Computed values

[PBE+D3(BJ)] B2NP (space group P-4m2): bulk modulus = 226 GPa
[DFT-LDA] ordered ReS1.5Se0.5 (space group P3m1): density of states within about 0.2 eV of the Fermi level = 0.756 states/eV per atom
[DFT (PBE)] Cu2NiSnS4 (copper nickel tin sulfide) (space group Fmm2): density of states within about 0.4 eV of the Fermi level = 0.600 states/eV per atom
[GLLB-SC] PbCsBrCl2 perovskite (space group P4/mmm), ε_biax = -2% in the (100) plane: hole mass (harmonic mean over directions) = 0.199 m_e
[CHGNet 0.3.0 (machine-learned potential)] L10 FeNi (space group P4/mmm), uniaxially strained by -1.5% along [001]: volume = 11.2 Å³ per atom [experiment: unstrained FeNi (P4/mmm): volume = 11.49 Å³/atom (diffraction)]
[PET-OMat-S (machine-learned potential)] In5B2P4As3 (space group R3m): formation energy = 0.15 eV per atom
[PET-MAD-S 1.6 (machine-learned potential)] AgAl3 (space group Pm-3m): lowest optical phonon at the zone centre (negative if imaginary) = 119.1 cm⁻¹
[DFT (PBEsol)] full-Heusler AlFe2V, uniaxially strained by -1.5% along [001]: lowest optical phonon at the zone centre (negative if imaginary) = 236.6 cm⁻¹
[DFT (PBE)] Bi2CoK4 (space group C2221): formation energy = -0.07 eV per atom
[r2SCAN meta-GGA] GaAlN2 (space group Pmc21): theoretical band gap = 3.57 eV
[optB88-vdW] Rh (space group Fm-3m): volume = 14.2 Å³ per atom [experiment: volume = 13.75 Å³/atom (diffraction)]
[PBEsol+D3(BJ)] BeLiAs (space group P4/nmm), ε_biax = +1.5% in the (110) plane: lowest optical phonon at the zone centre (negative if imaginary) = 110.8 cm⁻¹
[SevenNet-0 (machine-learned potential)] AgNaO (space group F-43m) (remark: without LO-TO splitting): highest zone-center phonon frequency = 235 cm⁻¹
[DFT (PBE)] BaSrZrTiO6 (space group Pmmm): hole mass (harmonic mean over directions) = 1.285 m_e
[r2SCAN meta-GGA] AlScP2 (space group P3m1): theoretical smallest direct gap = 2.140 eV
[DFT-LDA] wurtzite indium arsenide, ε_biax = -1.5% in the (0001) plane: theoretical band gap = 0.00 eV [experiment: InAs (wurtzite, P63mc): band gap = 0.48 eV (nanostructure, 10 K, polarized photocurrent spectroscopy)]